## cubic La2Zr2Se7 [Fd-3m]
r2SCAN results
conduction-band effective mass: 0.31 m0

## palmierite-type strontium orthovanadate, +1.5% axial strain along [1-100] at fixed cross-section
HSE06 results
calculated Eg (direct): 5.407 eV
experiment: unstrained Sr3V2O8 (R-3m): optical gap = 3.75 eV (powder, diffuse reflectance edge)

## monoclinic C3H9ClSn [P2_1/m], at p = 2 GPa
r2SCAN+D3(BJ) results
average volume per atom: 10 Å³/atom

## cubic Ba6SnO8 [Fm-3m]
SevenNet-0 (machine-learned potential) results
VRH shear modulus G: 35.63 GPa
Hill-averaged Young's modulus: 90.94 GPa
single-crystal elastic constant C11: 115.9 GPa
single-crystal elastic constant C12: 43.67 GPa
single-crystal elastic constant C44: 35.31 GPa
Poisson's ratio (Hill): 0.276